DFT results

r²SCAN gives Sr2TeSeV4O16 [C2/m] a volume of 15 Å³/atom.
r²SCAN gives Cs<sub>3</sub>MnCl<sub>5</sub> [I4/mcm, No. 140] a volume of 35 Å³/atom.
r2SCAN+D3(BJ) gives Br (bromine) [C2/m, No. 12] (at 4 GPa) a volume of 27 Å³/atom. Experiment gives Br (Cmce) at ambient pressure a volume of 31.89 Å³/atom (5 K, diffraction).
GGA-PBEsol predicts that RbBrF2 [R-3m] has a volume of 27 Å³/atom.
r2SCAN-L predicts that Sc<sub>3</sub>AlO [Pm-3m, No. 221] (-3% biaxial strain in the (111) plane) has a volume of 16 Å³/atom.
HSE gives MgRhSi<sub>2</sub> [P2<sub>1</sub>/m, No. 11] a volume of 16 Å³/atom.
DFT-LDA predicts that MnTe (manganese(II) telluride) [F-43m, No. 216] (-1.5% biaxial strain in the (111) plane) has a volume of 28 Å³/atom. Experiment gives unstrained MnTe (P63/mmc) a volume of 25.70 Å³/atom (300 K, diffraction).
GGA-PBEsol gives MgAl<sub>2</sub>Se<sub>4</sub> [Ima2, No. 46] (C2 order) a volume of 25 Å³/atom.
PET-OMat-S (machine-learned potential) gives Ti2Co3Al [P4/mmm] a volume of 13 Å³/atom.
HSE06+D3(BJ) predicts that C<sub>8</sub>H<sub>6</sub>N<sub>2</sub>S<sub>6</sub> [P2<sub>1</sub>/c, No. 14] (at 1.5 GPa) has a volume of 12 Å³/atom. In experiments on C8H6N2S6 (P21/c) at ambient pressure, the volume is 13.60 Å³/atom (150 K, diffraction).
HSE gives MgCd4S4Te [R3m] (+1.2% uniaxial strain along [0001]) a volume of 27 Å³/atom.
r²SCAN predicts that Nb4TaC5 [I4/m] has a volume of 11 Å³/atom.
r²SCAN gives LiICl<sub>2</sub> [P6<sub>3</sub>/mmc, No. 194] a volume of 27 Å³/atom.
MACE-MPA-0 (machine-learned potential) gives MnPd<sub>6</sub>In [Cmmm, No. 65] a volume of 16 Å³/atom.
TM gives CuVF<sub>6</sub> [R-3, No. 148] a volume of 11 Å³/atom.
GGA-PBEsol gives Cu<sub>2</sub>Ni<sub>3</sub>Sn<sub>2</sub> [C2/m, No. 12] (+0.75% biaxial strain in the (001) plane) a volume of 16 Å³/atom.